DFT results

| formula | space group | case | theory | remark | result | measured |
|---|---|---|---|---|---|---|
| cubic Na₂Te | Fm3̄m | ε_[001] = -3%, uniaxial | DFT-r2SCAN | - | energy difference ΔE with respect to the unstrained lattice 2.781 meV atom⁻¹; uniaxial tensile stress (negative in compression) -0.715 GPa | - |
| rutile-type SiO₂ | - | ε_[110] = -1.2%, uniaxial | BKS (force field) | - | energy difference ΔE with respect to the unstrained lattice 2.227 meV atom⁻¹; uniaxial tensile stress (negative in compression) -7.919 GPa | - |
| α-MgH2 | P42/mnm | - | DFT (LDA) | - | volume per atom 9.7 Å^3/atom | volume = 10.27 Å³/atom (diffraction) |
| tetragonal ZrVN | P4/nmm | - | DFT-PBEsol | - | ρλ figure of merit for basal-plane transport 12.05 10⁻¹⁶ Ω m²; ρλ figure of merit for c-axis transport 10.48 10⁻¹⁶ Ω m²; ν_VRH 0.249; polycrystalline longitudinal sound velocity 7.796 km/s; transverse sound velocity vt of the polycrystalline aggregate 4.504 km/s; Debye characteristic temperature from elastic data 641.6 K | - |
| rhombohedral TlYTe₂ | R3̄m | - | DFT (LDA) | - | volume per atom 31.8 Å^3/atom | - |
| tetragonal HfZrV₂N₄ | P4/mmm | - | DFT-PBEsol | - | bulk modulus B 257 GPa | - |
| tetragonal LaIrSi₃ | I4mm | - | DFT-PBEsol | without LO-TO splitting | highest Γ-point phonon frequency 386 cm-1 | - |
| tetragonal Ru₂RhPt | I4/mmm | - | SevenNet-l3i5 (machine-learned potential) | without LO-TO splitting | highest Γ-point phonon frequency 195 cm-1 | - |
| defect chalcopyrite CdAl₂Se₄ | - | - | DFT-PBEsol | - | C44 30.09 GPa; ν_VRH 0.268; polycrystalline longitudinal sound velocity 3.746 km/s; transverse sound velocity vt of the polycrystalline aggregate 2.109 km/s; Debye characteristic temperature from elastic data 238.0 K | - |
| rhombohedral In₂PSb | R3̄m | - | PW91 | - | density of states within about 0.2 eV of the Fermi energy 0.458 states/eV per atom; mean carrier speed at the Fermi energy 8.131 10⁵ m/s; direction-averaged Drude plasma frequency 6.538 eV; basal-plane Drude plasma energy ħω_p 6.701 eV; c-axis Drude plasma frequency 6.198 eV; orientation-averaged ρλ product 11.28 10⁻¹⁶ Ω m² | - |
| half-Heusler TiNiSi | - | - | DFT (LDA) | - | mh* (harmonic average over directions) 1.174 m_e; G_VRH 105.7 GPa; isotropic Young's modulus in the Voigt–Reuss–Hill (VRH) scheme 266.1 GPa; C11 309.6 GPa; C12 120.4 GPa | - |
| cubic Mg₃ZnO₄ | Pm3̄m | (001) in-plane biaxial strain of -3%, no out-of-plane cell relaxation | PBE0@PBE | - | calculated min. direct gap 6.423 eV | - |
| zinc-blende AlAs | F-43m | -1% uniaxial strain along [001] | GFN1-xTB (tight binding) | - | energy difference ΔE with respect to the unstrained lattice 0.308 meV atom⁻¹; uniaxial tensile stress (negative in compression) -0.449 GPa | - |
| rock-salt CaO | Fm3̄m | ε_[001] = +3%, uniaxial | GW (G₀W₀@PBE) | - | calculated bandgap energy 5.84 eV | unstrained CaO (Fm-3m): band gap = 7.0 eV |
| hexagonal MgZnO₂ | P6̄m2 | (0001)-plane biaxial strain: -1% | GW (G₀W₀@PBE) | - | calculated bandgap energy 3.13 eV | Mg0.5Zn0.5O (alloy): band gap = 4.5 eV (film) |
| GaBPSb | P3m1 | at 1.5 GPa | PET-OMAD-S (machine-learned potential) | - | volume per atom 18.6 Å^3/atom | - |